Calculated properties

| Compound | Space group | Case | Functional | Volume [A^3/atom] | expt. |
|---|---|---|---|---|---|
| Sb₂FeAlO₆ | C2/m | - | PET-OMat-S (machine-learned potential) | 12.1 | - |
| ordered MnIrSn₀.₅Si₀.₅ | Pmn2₁ | -2% biaxial strain in the (001) plane | PBE | 15.5 | - |
| Zr₄C₃N | R-3m | -2.25% biaxial strain in the (0001) plane | PBE+rVV10L | 12.4 | - |
| NbPBr | P3m1 | - | rev-vdW-DF2 | 21.4 | - |
| Ho₉Fe₅Si₈ | Immm | - | PBE | 18.6 | - |
| ScPSe2Te2 | P-6m2 | - | PBE+D3(BJ) | 23.7 | - |
| ordered Ge₀.₃Si₀.₇ | Imm2 | +0.8% biaxial strain in the (001) plane | Tersoff (force field) | 20.9 | - |
| Ni3Ga2Sn2 | Cm | +1% uniaxial strain along [100] | LDA | 15.3 | - |
| Ti2SiGe | P2/m | -1.2% uniaxial strain along [100] | PBEsol | 14.7 | - |
| Ba₂RuTaO₆ | P4/mmm | - | PBEsol | 13.2 | - |
| hafnium ditelluride (HfTe₂) | P-3m1 | - | LDA | 27.6 | - |
| Ba3MgNb2O9 | P-3m1 | -1.2% uniaxial strain along [0001] | SevenNet-l3i5 (machine-learned potential) | 14.2 | unstrained Ba3MgNb2O9 (P-3m1): volume 13.64 Å³/atom (diffraction) |
| AlB₇P₈ | Pmm2 | - | r2SCAN+D3(BJ) | 17.1 | - |
| A15 V3Si | Pm-3n | at 8 GPa | LAK | 12.8 | V3Si (Pm-3n) at ambient pressure: volume 13.24 Å³/atom (diffraction) |
| ordered Pb₄CdS₂.₅Te₂.₅ | Cm | +2% uniaxial strain along [100] | PBE | 31.6 | - |
| K2SnCl6 | P21/c | - | r2SCAN | 28.3 | K2SnCl6 (P4/mnc): volume 27.61 Å³/atom (diffraction) |